Simulation summary

PBEsol gives MoTa5C3N3 (P3m1) (-2% uniaxial strain along [11-20]) a volume of 10.4 Å^3/atom.

PBE gives IrVSi (P-62m) a volume of 14.1 Å^3/atom.

Measurements on BeLiAs (P4/nmm) find a volume of 14.57 Å³/atom (diffraction). r2SCAN predicts that BeLiAs (P63/mmc) has a volume of 15.6 Å^3/atom.

PET-OMAD-S (machine-learned potential) gives RbW2O6 (Fd-3m) (-1.6% biaxial strain in the (001) plane) a volume of 15.0 Å^3/atom.